DFT results

[WC] TiRuCN in P3m1: DOS near EF (about ±0.2 eV) = 0.403 states/eV per atom, mean magnitude of the group velocity on the Fermi surface = 3.701 10⁵ m/s
[PBEsol] β-HGaO2 in Pmn21: density ρ = 5.456 g cm⁻³, mean NN distance = 1.381 Å, a-axis lattice constant = 2.970 Å, length of lattice vector b = 4.296 Å, cell parameter along the c axis = 4.901 Å, average nearest-neighbor distance at the 6-coordinate Ga site = 2.004 Å; vs measured: HGaO2 (orthorhombic, Pnma): density = 5.23 g/cm³ (298 K)
[PBE] fcc copper: DOS near EF (about ±0.2 eV) = 0.293 states/eV per atom, mean magnitude of the group velocity on the Fermi surface = 11.26 10⁵ m/s, Hill shear modulus = 53.64 GPa, Young's modulus (Voigt–Reuss–Hill average) = 143.2 GPa, single-crystal elastic constant C11 = 180.0 GPa, single-crystal elastic constant C12 = 127.0 GPa; vs measured: shear modulus = 48 GPa (bulk), Young's modulus = 117 GPa (bulk material), C11 = 168.4 GPa (cubic, single crystal, 298 K), C12 = 121.4 GPa (A1, single crystal, 298 K, adiabatic)
[r²SCAN] YNi2Si2 in I4/mmm: atomic volume = 14.8 A^3/atom; vs measured: volume = 14.97 Å³/atom (diffraction)